First-principles data

Within HSE06, Pb3PO4F3 (P1, no. 1) is found to have a computed band-gap energy of 5.08 eV.
CsBe4P3 (P4/mmm, no. 123) was studied in HISS, where its computed band-gap energy equals 1.72 eV.
Within DD-r2SCANH, Hg2SbPO4I2 (Pm) is found to have a computed band-gap energy of 2.95 eV.
Sr2Mg3O5 (Immm, no. 71) (+1.6% uniaxial strain along [001]) was studied in HSE06, where its computed band-gap energy equals 3.30 eV.
Within mBJ, CdZnSSe (P3m1, no. 156) (-2.4% biaxial strain in the (0001) plane) is found to have a computed band-gap energy of 2.51 eV. In experiments on Cd0.5Zn0.5S0.5Se0.5 (wurtzite, P63mc), the band gap is 2.43 eV (film, 300 K, optical transmission).
In7As2P5 (R3m, no. 160) was studied in HSE06, where its computed band-gap energy equals 0.94 eV.
Within HSE06, Sb2AsBi9 (P1, no. 1) is found to have a computed band-gap energy of 0.00 eV.
Within HSEsol, SrIrZn (P-6m2, no. 187) is found to have a computed band-gap energy of 0.00 eV.
Within DD-r2SCANH, IrSbSe (P2_13, no. 198) (on the lattice of IrSbS) is found to have a computed band-gap energy of 1.70 eV.
Within PBEsol, SnHg4Se4Te (I-4m2, no. 119) is found to have a computed band-gap energy of 0.00 eV.
AlInGa2S4Se2 (P1) (+2.4% uniaxial strain along [010]) was studied in r2SCAN, where its computed band-gap energy equals 1.13 eV.
GeSi7 (I-42m, no. 121) was studied in HSE03, where its computed band-gap energy equals 0.92 eV.
Within HSE06, CoNiPd (Imm2, no. 44) is found to have a computed band-gap energy of 0.00 eV.
TiMo2RuN4 (P-3m1, no. 164) was studied in HSE06, where its computed band-gap energy equals 0.00 eV.
Within optB88-vdW, GeSi5C5Sn (P3m1, no. 156) (at 10 GPa) is found to have a computed band-gap energy of 0.00 eV.
Within HSE06, MgSi2 (R-3m, no. 166) (on the lattice of MgGe2) is found to have a computed band-gap energy of 0.00 eV.
LiLa2NbO6 (P21/c) (+1% biaxial strain in the (001) plane, other dimensions held) was studied in HSE06, where its computed band-gap energy equals 5.05 eV.
Within TASK, BeZn4SeTe4 (Imm2, no. 44) is found to have a computed band-gap energy of 2.73 eV.
SrLa2S2F4 (I4/mmm, no. 139) (-0.5% biaxial strain in the (001) plane) was studied in PBEsol, where its computed band-gap energy equals 1.63 eV.
ScZrNi2 (Amm2, no. 38) was studied in HSEsol+SOC, where its computed band-gap energy equals 0.00 eV.
NbWMo2 (P4/mmm, no. 123) was studied in PBEsol, where its computed band-gap energy equals 0.00 eV.
BaSrZr2O6 (Imm2, no. 44) was studied in HISS, where its computed band-gap energy equals 5.87 eV.
HfSi2GeO8 (Cmm2) (at 3 GPa) was studied in r2SCAN-L, where its computed band-gap energy equals 3.04 eV.
Sb2Se2Te (R-3m) (+4.5% shear strain between [11-20] and [0001]) was studied in M06 (remark: doubtful: the step to a band edge, which was taken from another method's bands, may not hold here), where its computed band-gap energy equals 1.44 eV.